Calculated properties

With MACE-MPA-0 (machine-learned potential), we obtain for cubic perovskite BaRuO3 (space group Pm-3m) an atomic volume of 13 Å³ per atom. Experiment gives BaRuO3 (R-3m) a volume of 13.78 Å³/atom (diffraction).
Calculations on ZrN (space group P6₃/mmc, #194) with PET-MAD-S 1.6 (machine-learned potential) yield an atomic volume of 12 Å³ per atom. Experiment gives ZrN (Fm-3m) a volume of 11.99 Å³/atom (diffraction).
Calculations on HfZrSi₂O₈ (space group Pm, #6) with PBE yield an atomic volume of 10 Å³ per atom.
Calculations on NiMo (space group P4/mmm, #123) with LDA yield an atomic volume of 12 Å³ per atom.
With LDA, we obtain for Ga₂TeSe (space group P6̄m2, #187) an atomic volume of 26 Å³ per atom.
With MACE-MPA-0 (machine-learned potential), we obtain for Zn3Au3GaSb (space group R3m) an atomic volume of 19 Å³ per atom.
With AM05, we obtain for fcc Ir (space group Fm-3m) an atomic volume of 14 Å³ per atom. In experiments on Ir (Fm-3m), the volume is 14.15 Å³/atom (diffraction).
With PET-OMat-S (machine-learned potential), we obtain for RuNi2Si6 (space group Immm) an atomic volume of 14 Å³ per atom.
With MACE-MPA-0 (machine-learned potential), we obtain for Sc₂Al₃B₃N₈ (space group Pm, #6) (pressurized to 4 GPa) an atomic volume of 9 Å³ per atom.
With PBE, we obtain for Mg2Cd3SeTe4 (space group R3m) an atomic volume of 34 Å³ per atom.
Calculations on Al₃B₅N₈ (space group Pmm2, #25) (pressurized to 1 GPa) with rev-vdW-DF2 yield an atomic volume of 10 Å³ per atom.
With LDA, we obtain for CdPbS₂ (space group Pmmn, #59) an atomic volume of 22 Å³ per atom.
Calculations on KNaLi2Se2 (space group P4mm) (+1% biaxial strain in the (001) plane) with PBE yield an atomic volume of 23 Å³ per atom.
Calculations on TiTaN₂ (space group P3m1, #156) ((0001) plane strained biaxially by +0.8%) with PET-MAD-S 1.6 (machine-learned potential) yield an atomic volume of 13 Å³ per atom.
With PET-OMat-S (machine-learned potential), we obtain for PdPb₂ (space group I4/mcm, #140) ((001) plane strained biaxially by +1%) an atomic volume of 25 Å³ per atom. In the lab, unstrained PdPb2 (I4/mcm) shows a volume of 22.95 Å³/atom (diffraction).
With GFN1-xTB (tight binding), we obtain for Sn₄Ge₃Si₅ (space group Cm, #8) an atomic volume of 27 Å³ per atom.
Calculations on ZrMoN2 (space group P-6m2) (-1.5% biaxial strain in the (0001) plane) with PBE yield an atomic volume of 11 Å³ per atom.
Calculations on In₂GaAlP₄ (space group P3m1, #156) with PBE yield an atomic volume of 24 Å³ per atom.
With PBEsol, we obtain for A15 Cr₃Ir an atomic volume of 12 Å³ per atom. Experimentally, it has a volume of 12.71 Å³/atom (diffraction).
Calculations on GeSi₃O₈ (space group P3m1, #156) with MACE-MPA-0 (machine-learned potential) yield an atomic volume of 18 Å³ per atom.
Calculations on ZnHgSeTe (space group R3m) with rSCAN yield an atomic volume of 29 Å³ per atom.
With PBE, we obtain for Na4SiCO6 (space group C2) (at 8 GPa) an atomic volume of 12 Å³ per atom.
With PBE, we obtain for C54 TiSi2 (space group Fddd) (-1% uniaxial strain along [001]) an atomic volume of 14 Å³ per atom. Measurements on unstrained TiSi2 (Fddd) find a volume of 14.14 Å³/atom (diffraction).
Calculations on HfTa₃Cr₂C₆ (space group C2, #5) (NM calculation) with PBEsol yield an atomic volume of 10 Å³ per atom.